How well do first-principles methods describe La2Fe25P12 (Pbam)?

Volume. Calculations give 12.53 Å³/atom with r2SCAN. Measurements give 12.48 Å³/atom (diffraction).